Simulation summary

hexagonal LaRu3Si2 in P6/mmm, hexagonal | DFT-PBEsol | unit cell dimension a: 5.625 Å | unit-cell edge length c: 3.575 Å | calculated density: 8.446 g/cm3 | mean distance to the closest neighbouring atom: 2.554 Å | average distance from La to its 20 nearest neighbors: 3.331 Å [measured: a = 5.676, c = 3.558 Å (powder XRD at room temperature)]
PtCuAl4 in I422, In substituting for Al, 1 in 16 | DFT-PBE | unit cell dimension a: 6.177 Å | unit-cell edge length c: 5.024 Å | mean dopant-site bond length (CN = 15): 3.071 Å | per-atom volume change ΔV/V0: 1.978 %
orthorhombic silica in C2221, orthorhombic | DFT-r2SCAN | unit cell dimension a: 4.941 Å | b-axis length: 8.845 Å | unit-cell edge length c: 8.205 Å | calculated density: 2.226 g/cm3 | mean distance to the closest neighbouring atom: 1.607 Å | shortest interatomic distance d_min: 1.602 Å [measured: a = 5.034, b = 8.755, c = 8.212 Å (diffraction, on the paper's own axes), density = 2.26 g/cm³ (α-tridymite)]
ordered In0.5Ga0.5Se, two-dimensional crystal | DFT-PBEsol | unit cell dimension a: 3.865 Å | vertical distance between the top and bottom atoms: 5.092 Å
tetragonal LiRhO2 in I41/amd, tetragonal, Zn on the Li site, 1/8 substitution | DFT-PBE | unit cell dimension a: 6.096 Å | unit-cell edge length c: 8.597 Å | mean dopant-site bond length (CN = 6): 2.165 Å | per-atom volume change ΔV/V0: 1.617 %
tetragonal PbGe3 in P-4m2, tetragonal | DFT-PBE | unit cell dimension a: 4.290 Å | unit-cell edge length c: 6.189 Å
trigonal WSnS2Se2 in P3m1, trigonal, Mo on the W site, 1/4 substitution | PBE+D3(BJ) | unit cell dimension a: 3.425 Å | unit-cell edge length c: 12.31 Å | mean dopant-site bond length (CN = 6): 2.524 Å | per-atom volume change ΔV/V0: -0.094 %
monoclinic GaAlSbAs in Cm, monoclinic | DFT-PBE | unit cell dimension a: 7.312 Å | b-axis length: 4.222 Å | unit-cell edge length c: 7.334 Å | calculated density: 4.562 g/cm3 | mean distance to the closest neighbouring atom: 2.542 Å | average distance from As to its 4 nearest neighbors: 2.536 Å
tetragonal Fe2Co2PtNi in P4mm, tetragonal | DFT-PBE | unit cell dimension a: 2.869 Å | unit-cell edge length c: 8.837 Å
monoclinic KCrP2S7 in C2, monoclinic, As on the S site (site 4 of 4), 4.76% As doping | DFT-PBE | unit cell dimension a: 8.673 Å | b-axis length: 9.783 Å | unit-cell edge length c: 6.622 Å | average distance from the dopant site to its nearest neighbor: 2.286 Å | per-atom volume change ΔV/V0: 0.619 %
wurtzite zinc sulphide, N on the S site, 1/18 substitution | DFT-PBE | unit cell dimension a: 3.812 Å | unit-cell edge length c: 6.260 Å | mean dopant-site bond length (CN = 4): 1.983 Å | per-atom volume change ΔV/V0: -2.919 %
orthorhombic In2GaNAs2 in Imm2, orthorhombic | DFT-PBE | unit cell dimension a: 3.918 Å | b-axis length: 12.22 Å | unit-cell edge length c: 5.605 Å | calculated density: 5.731 g/cm3 | mean distance to the closest neighbouring atom: 2.288 Å | shortest interatomic distance d_min: 2.182 Å
antifluorite magnesium germanide in Fm-3m, cubic | DFT-PBEsol | unit cell dimension a: 6.363 Å [measured: a = 6.394 Å (295 K, powder X-ray diffraction)]
monoclinic ordered SnS1.75Se0.25 in Pm, monoclinic | r²SCAN+D3(BJ) | unit cell dimension a: 6.370 Å | b-axis length: 3.681 Å | unit-cell edge length c: 11.98 Å
hexagonal MoSeTe in P-6m2, hexagonal | r²SCAN+D3(BJ) | unit cell dimension a: 3.414 Å | unit-cell edge length c: 13.57 Å
ordered Ga0.5Al0.5N, (110)-cut slab, approx. thickness: 10 Å, orientation: {100} (parent cubic basis) | DFT-PBEsol | unit cell dimension a: 4.141 Å | b-axis length: 4.145 Å | mean distance to the closest neighbouring atom: 2.047 Å | vertical distance between the top and bottom atoms: 8.427 Å
MgZn5O6 in P3m1, Ga substituting for Zn (site 2 of 5), 1 in 15 | DFT-PBEsol | unit cell dimension a: 3.247 Å | unit-cell edge length c: 15.62 Å | mean dopant-site bond length (CN = 4): 1.887 Å | per-atom volume change ΔV/V0: 0.687 %
monoclinic HfSn3Se8 in P2/m, monoclinic | PBE+D3(BJ) | unit cell dimension a: 6.038 Å | b-axis length: 3.802 Å | unit-cell edge length c: 13.28 Å
monoclinic CuNi2I6 in C2/m, monoclinic | PBE+D3(BJ) (remark: not the ground state) | unit cell dimension a: 17.04 Å | b-axis length: 3.872 Å | unit-cell edge length c: 7.800 Å | calculated density: 6.245 g/cm3 | mean distance to the closest neighbouring atom: 2.699 Å | angle β between the conventional lattice vectors a and c: 103.2 degrees
Ti3CN2 in P21/m, B substituting for N (site 1 of 2), 12.5% B | DFT (LDA) | unit cell dimension a: 5.174 Å | b-axis length: 2.988 Å | unit-cell edge length c: 7.318 Å | mean dopant-site bond length (CN = 6): 2.138 Å | per-atom volume change ΔV/V0: 1.385 %
hexagonal MoAl5 in P6322, hexagonal | DFT-r2SCAN | unit cell dimension a: 4.870 Å | unit-cell edge length c: 8.825 Å | calculated density: 4.231 g/cm3 | mean distance to the closest neighbouring atom: 2.736 Å | shortest interatomic distance d_min: 2.734 Å [measured: a = 4.912, c = 8.86 Å (diffraction); MoAl5 (phase not stated): density = 3.981 g/cm³ (X-ray)]
rhombohedral ordered PbTe0.5S0.5 in R-3m, rhombohedral, Se on the S site, -1.5% equibiaxial strain in (0001) ∥ cubic {111}, replacing 1 in every 7 | DFT-PBE | unit cell dimension a: 4.371 Å | unit-cell edge length c: 22.26 Å | mean dopant-site bond length (CN = 6): 3.089 Å | per-atom volume change ΔV/V0: 0.497 %
trigonal SrBi2O6 in P-31m, trigonal | DFT-r2SCAN | unit cell dimension a: 5.571 Å | unit-cell edge length c: 5.366 Å | calculated density: 6.925 g/cm3 | mean distance to the closest neighbouring atom: 2.163 Å | shortest interatomic distance d_min: 2.113 Å [measured: a = 5.541, c = 5.34 Å (diffraction)]
hexagonal LaZn3Si2 in P6/mmm, hexagonal | DFT-PBEsol | unit cell dimension a: 5.545 Å | unit-cell edge length c: 3.956 Å